First-principles data

compound & space group & case & theory & remark & result & experimental value \\
\hline
Mg3Hg2Se5 & I-4m2 & -0.75% biaxial strain in the (001) plane & hybrid DFT (HSE06) & - & lattice parameter a 4.253 Å; c 30.33 Å; calculated density 5.260 g/cm^3; ⟨d$_{NN}$⟩ 2.602 Å; d$_{min}$(Se–first shell) 2.572 Å; maximum distance from Se to its first-shell neighbors 2.666 Å & - \\
In$_3$NiMn$_2$ & P4/mmm & biaxially strained by +3% in the (110) plane & DFT (PBEsol) & - & lattice parameter a 3.010 Å; c 10.99 Å; calculated density 8.567 g/cm^3; ⟨d$_{NN}$⟩ 2.737 Å; d$_{min}$(Ni–first shell) 2.659 Å; maximum distance from Ni to its first-shell neighbors 3.010 Å & - \\
NbLi$_3$S$_2$Se$_2$ & Cmm2 & biaxially strained by -0.8% in the (100) plane & hybrid DFT (HSE06) & - & lattice parameter a 8.546 Å; b lattice parameter 8.919 Å; c 6.131 Å; calculated density 2.386 g/cm^3; ⟨d$_{NN}$⟩ 2.385 Å; d$_{min}$(Nb–first shell) 2.258 Å & - \\
C2As2F12N2Te4 & P21/c & at 1 GPa & r2SCAN+D3(BJ) & - & lattice parameter a 6.428 Å; b lattice parameter 10.26 Å; c 12.68 Å; calculated density 4.066 g/cm^3; ⟨d$_{NN}$⟩ 1.801 Å; d$_{min}$(C–first shell) 1.155 Å & - \\
Zr2Ti4GeAs2 & Amm2 & +3% biaxial strain in the (001) plane & DFT (r2SCAN) & - & lattice parameter a 3.805 Å; b lattice parameter 12.67 Å; c 6.861 Å; calculated density 5.989 g/cm^3; ⟨d$_{NN}$⟩ 2.677 Å; d$_{min}$(Ge–first shell) 2.537 Å & - \\
AuNaC$_2$ & P4/mmm & biaxially strained by +2% in the (001) plane & hybrid DFT (HSE06) & - & lattice parameter a 3.869 Å; c 5.208 Å; calculated density 5.196 g/cm^3; ⟨d$_{NN}$⟩ 1.815 Å; d$_{min}$(Au–first shell) 1.986 Å; maximum distance from Au to its first-shell neighbors 1.986 Å & - \\
TiTa$_2$Ge$_3$C$_6$ & P3m1 & - & DFT (r2SCAN) & - & lattice parameter a 3.289 Å; c 16.58 Å; calculated density 7.482 g/cm^3; ⟨d$_{NN}$⟩ 2.014 Å & - \\
Ni$_3$Fe$_4$Pt & C2 & under uniaxial strain of +3% in the [100] direction & DFT (PBEsol) & - & lattice parameter a 5.220 Å; b lattice parameter 10.16 Å; c 4.353 Å; calculated density 10.61 g/cm^3; ⟨d$_{NN}$⟩ 2.462 Å; d$_{min}$(Pt–first shell) 2.541 Å & - \\
Mo$_4$Cr$_2$Ta$_3$ & P$\bar{3}$m1 & under uniaxial strain of +2.25% in the [1$\bar{1}$00] direction & DFT (r2SCAN) & - & lattice parameter a 4.514 Å; c 8.060 Å; calculated density 12.23 g/cm^3; ⟨d$_{NN}$⟩ 2.649 Å; d$_{min}$(Ta–first shell) 2.669 Å; maximum distance from Ta to its first-shell neighbors 2.792 Å & - \\
Al$_2$Cu$_3$CoHf$_2$ & P3m1 & - & DFT (r2SCAN) & - & lattice parameter a 4.132 Å; c 7.976 Å; calculated density 9.299 g/cm^3; ⟨d$_{NN}$⟩ 2.509 Å & - \\
As4Te3S3 & Cm & +1.2% biaxial strain in the (001) plane & HSE06+D3 & - & lattice parameter a 14.04 Å; b lattice parameter 3.815 Å; c 9.675 Å; calculated density 5.013 g/cm^3; ⟨d$_{NN}$⟩ 2.445 Å; d$_{min}$(Te–first shell) 2.665 Å & - \\
Na2UF8 & I4/mmm & - & hybrid DFT (HSE06) & - & lattice parameter a 5.607 Å; c 10.49 Å; calculated density 4.390 g/cm^3; ⟨d$_{NN}$⟩ 2.165 Å & a = 5.27, c = 11.2 Å (single crystal, X-ray diffraction) \\
MgPb4S4Se & R3m & - & hybrid DFT (HSE06) & - & lattice parameter a 4.131 Å; c 51.26 Å; calculated density 6.972 g/cm^3; ⟨d$_{NN}$⟩ 2.886 Å & - \\
double perovskite RuLa$_2$LiO$_6$ & - & under uniaxial strain of +1% in the [100] direction & DFT (r2SCAN) & - & lattice parameter a 5.600 Å; b lattice parameter 5.622 Å; c 9.612 Å; calculated density 6.503 g/cm^3; ⟨d$_{NN}$⟩ 2.057 Å; d$_{min}$(Ru–first shell) 1.952 Å & RuLa2LiO6 (P21/c): a = 5.556, b = 5.598 Å (powder, 300 K, neutron diffraction, on the paper's own axes) \\
chalcostibite copper antimony disulfide & - & under uniaxial strain of -2.4% in the [010] direction & hybrid DFT (HSE06) & - & lattice parameter a 6.074 Å; b lattice parameter 3.711 Å; c 14.71 Å; calculated density 4.998 g/cm^3; ⟨d$_{NN}$⟩ 2.345 Å; d$_{min}$(Sb–first shell) 2.428 Å & CuSbS2 (orthorhombic chalcostibite, Pnma): a = 6.021, b = 3.802, c = 14.501 Å (powder XRD, on the paper's own axes); unstrained CuSbS2 (chalcostibite, Pnma): density 5.01 g/cm³ (calculated from X-ray cell) \\
Co$_2$Ta & Fd$\bar{3}$m & at 6 gigapascals & DFT (PBEsol) & - & lattice parameter a 6.597 Å; calculated density 13.83 g/cm^3; ⟨d$_{NN}$⟩ 2.466 Å; d$_{min}$(Ta–first shell) 2.735 Å; maximum distance from Ta to its first-shell neighbors 2.856 Å; volumetric strain -2.089 % & Co2Ta (α, MgZn2 type, P63/mmc) at ambient pressure: density 12.73 g/cm³ (X-ray density, X-ray diffraction); Co2Ta (Fd-3m) at ambient pressure: a = 6.71 Å (diffraction) \\
FeC$_4$O$_4$ & Ibam & under uniaxial strain of +1% in the [100] direction & r2SCAN+rVV10 & - & lattice parameter a 6.681 Å; b lattice parameter 13.57 Å; c 5.423 Å; calculated density 2.268 g/cm^3; ⟨d$_{NN}$⟩ 1.223 Å; d$_{min}$(O–first shell) 1.151 Å & - \\
Pd$_2$V & Immm & biaxially strained by +1% in the (010) plane & DFT (r2SCAN) & - & lattice parameter a 2.747 Å; b lattice parameter 3.718 Å; c 8.338 Å; calculated density 10.29 g/cm^3; ⟨d$_{NN}$⟩ 2.674 Å; d$_{min}$(Pd–first shell) 2.674 Å & Pd2V (Immm): a = 2.75, b = 3.751, c = 8.25 Å (diffraction, on the paper's own axes) \\
BaTa2As2O11 & R-3m & - & DFT (r2SCAN) & - & lattice parameter a 5.467 Å; c 28.93 Å; calculated density 5.489 g/cm^3; ⟨d$_{NN}$⟩ 1.825 Å; d$_{min}$(As–first shell) 1.661 Å; maximum distance from As to its first-shell neighbors 1.699 Å & - \\
C$_{10}$H$_{18}$Br$_2$N$_4$S$_2$Sn & P$\bar{1}$ & under uniaxial strain of -2.4% in the [010] direction & r2SCAN+D3(BJ) & doubtful: the cells may differ in a second way, such as a distortion that only some of them made, so their differences needn't come from the stated change & lattice parameter a 6.972 Å; c 8.671 Å; calculated density 2.196 g/cm^3; d$_{min}$(Br–first shell) 2.386 Å; maximum distance from Br to its first-shell neighbors 2.386 Å; average strain perpendicular to the loading direction 0.299 % & C10H18Br2N4S2Sn (P-1): a = 8.641, b = 7.236, c = 7.337 Å (293 K, X-ray diffraction, on the paper's own axes) \\
SiBi$_4$Se$_7$ & P$\bar{3}$m1 & biaxially strained by -1.5% in the (0001) plane & r2SCAN+rVV10 & - & lattice parameter a 4.030 Å; c 23.11 Å; calculated density 7.238 g/cm^3; ⟨d$_{NN}$⟩ 2.832 Å; d$_{min}$(Si–first shell) 2.760 Å; maximum distance from Si to its first-shell neighbors 2.760 Å & - \\
LiNCO & R-3 & - & hybrid DFT (HSE06) & - & lattice parameter a 14.49 Å; c 5.296 Å; calculated density 1.520 g/cm^3; ⟨d$_{NN}$⟩ 1.417 Å & - \\
ZnHg3P8 & C2/m & +0.75% biaxial strain in the (100) plane & r2SCAN+D3(BJ) & doubtful: a label or description may not fit the structure that was computed & lattice parameter a 9.479 Å; c 7.862 Å; calculated density 6.287 g/cm^3; lattice strain perpendicular to the (100) planes -0.471 % & - \\
Cd$_2$SiGeP$_3$As & P1 & - & hybrid DFT (HSE06) & - & lattice parameter a 5.763 Å; b lattice parameter 5.803 Å; c 6.738 Å; calculated density 4.551 g/cm^3; ⟨d$_{NN}$⟩ 2.354 Å & - \\
Ni$_3$Pt$_4$CoSi$_4$ & Pm & - & DFT (r2SCAN) & - & lattice parameter a 5.880 Å; b lattice parameter 3.677 Å; c 7.028 Å; calculated density 12.33 g/cm^3; ⟨d$_{NN}$⟩ 2.306 Å; conventional unit cell angle β 91.97 ° & - \\
V$_6$PdPtSi$_4$ & Pm & under uniaxial strain of -3% in the [010] direction & DFT (r2SCAN) & - & lattice parameter a 5.395 Å; b lattice parameter 3.915 Å; c 7.629 Å; calculated density 7.430 g/cm^3; ⟨d$_{NN}$⟩ 2.463 Å; d$_{min}$(Pd–first shell) 2.504 Å & - \\
LaCuGa3 & I4mm & - & DFT (r2SCAN) & - & lattice parameter a 4.284 Å; c 10.39 Å; calculated density 7.170 g/cm^3; ⟨d$_{NN}$⟩ 2.585 Å; d$_{min}$(Ga–first shell) 2.413 Å; maximum distance from Ga to its first-shell neighbors 2.666 Å & a = 4.284, c = 10.448 Å (293 K, diffraction) \\
Ga4AlInN6 (gallium aluminum indium nitride) & No. 146 & - & hybrid DFT (HSE06) & - & lattice parameter a 5.593 Å; c 15.69 Å; calculated density 5.915 g/cm^3; ⟨d$_{NN}$⟩ 1.937 Å; d$_{min}$(Ga–first shell) 1.938 Å; maximum distance from Ga to its first-shell neighbors 1.995 Å & - \\
V$_2$WTaC$_4$ & C2/m & - & DFT (PBEsol) & - & lattice parameter a 9.938 Å; b lattice parameter 3.019 Å; c 5.257 Å; calculated density 11.00 g/cm^3; ⟨d$_{NN}$⟩ 2.089 Å; conventional unit cell angle β 99.96 ° & - \\
ordered InSb$_{0.5}$As$_{0.5}$ & P$\bar{4}$m2 & under uniaxial strain of -0.5% in the [110] direction & DFT (r2SCAN) & - & lattice parameter a 4.488 Å; c 12.63 Å; calculated density 5.566 g/cm^3; ⟨d$_{NN}$⟩ 2.728 Å; d$_{min}$(Sb–first shell) 2.809 Å; maximum distance from Sb to its first-shell neighbors 2.811 Å & - \\
SnSi$_5$C$_6$ & R3 & under uniaxial strain of -2% in the [0001] direction & DFT (r2SCAN) & - & lattice parameter a 5.478 Å; c 15.22 Å; calculated density 4.171 g/cm^3; ⟨d$_{NN}$⟩ 1.892 Å; d$_{min}$(Si–first shell) 1.854 Å; maximum distance from Si to its first-shell neighbors 1.955 Å & - \\
rock-salt zinc oxide & Fm$\bar{3}$m & under uniaxial strain of -1% in the [111] direction & hybrid DFT (HSE06) & - & lattice parameter a 4.268 Å; calculated density 6.952 g/cm^3; ⟨d$_{NN}$⟩ 2.134 Å; d$_{min}$(Zn–first shell) 2.134 Å; maximum distance from Zn to its first-shell neighbors 2.134 Å; average strain perpendicular to the loading direction 0.279 % & unstrained ZnO (NaCl type, Fm-3m): a = 4.28 Å; unstrained ZnO (rock salt, Fm-3m): density 6.91 g/cm³ \\